DFT results

AM05 run on LiTi2C (#8) finished: density of states N(E) averaged over approximately EF ± 0.4 eV = 0.810 states/eV per atom
GGA-PBEsol run on Rb2Te5 (#12) finished: mean atomic volume = 38 Å^3/atom
GGA-PBEsol run on beta′-MoO3 (P21/c), +6.75% shear strain between [010] and [001] finished: strain energy per atom = 5.608 meV per atom, shear stress = 2.432 GPa
r2SCAN meta-GGA run on Hf2TiSiO8 (I-4m2), at 6 GPa (remark: without LO-TO splitting) finished: highest optical phonon frequency at Γ = 1003 cm^-1
GGA-PBEsol run on TaHfMoRh (#99), on the lattice of TaNbMoRh finished: density of states N(E) averaged over approximately EF ± 0.2 eV = 0.510 states/eV per atom, intraband plasma frequency ωp (isotropic average) = 3.776 eV, ab-plane unscreened plasma frequency = 4.134 eV, c-axis Drude plasma frequency = 2.933 eV, (ρλ)_avg over directions = 18.50 10⁻¹⁶ Ω m², bulk resistivity × MFP, basal plane = 15.03 10⁻¹⁶ Ω m²
rev-vdW-DF2 run on BN (P-6m2), -3% uniaxial strain along [1-100] (remark: without LO-TO splitting) finished: highest optical phonon frequency at Γ = 1428 cm^-1 [observed: unstrained BN (hexagonal, AA' stacking, P63/mmc): highest zone-centre phonon = 1367 cm⁻¹ (infrared spectroscopy)]
HSE06 hybrid DFT run on CaFe2Si2 (#139) (remark: doubtful; without LO-TO splitting) finished: highest optical phonon frequency at Γ = 368 cm^-1
GGA-PBEsol run on TaNb2W2Mo (#38) finished: density of states N(E) averaged over approximately EF ± 0.2 eV = 0.622 states/eV per atom, Voigt–Reuss–Hill shear modulus = 90.91 GPa, VRH Young's modulus = 243.0 GPa, intraband plasma frequency ωp (isotropic average) = 7.302 eV, (ρλ)_avg over directions = 7.394 10⁻¹⁶ Ω m², ν_VRH = 0.336
DFT-LDA run on MgHg4Se2Te3 (#160) finished: E_f = -0.3 eV per atom
LDA+U run on SrCoS2O8 (#12) finished: mean atomic volume = 12 Å^3/atom
HSE06 hybrid DFT run on LiZnSn (F-43m) finished: E_f = 0.0 eV per atom
SOGGA run on Na2ScO6Br (R-3) (remark: without LO-TO splitting) finished: highest optical phonon frequency at Γ = 743 cm^-1